{"formula": "ordered In0.125Ga0.5Al0.375P", "sg": "R3m", "xc": "PET-OMat-S (machine-learned potential)", "ΔHf [eV atom⁻¹]": -0.46}
{"formula": "silver aluminum selenide", "sg": "P-4m2", "case": "-0.75% biaxial strain in the (001) plane", "xc": "HSE06", "calculated band-gap energy [eV]": 1.87, "observed": "unstrained AgAlSe2 (I-42d): band gap 2.55 eV"}
{"formula": "Cu2HgTiSe4", "sg": "I-42m", "xc": "PET-OMat-S (machine-learned potential)", "isotropic shear modulus μ (Hill approximation) [GPa]": 15.07, "E_VRH [GPa]": 41.63, "second-order elastic constant C11 [GPa]": 70.86, "second-order elastic constant C12 [GPa]": 52.08, "second-order elastic constant C13 [GPa]": 52.39, "second-order elastic constant C33 [GPa]": 72.47}
{"formula": "Sr2Fe2OSe2F2", "sg": "I4/mmm", "case": "at 12 GPa", "xc": "PBEsol", "lowest zone-center optical phonon frequency (negative if imaginary) [1/cm]": 108.8}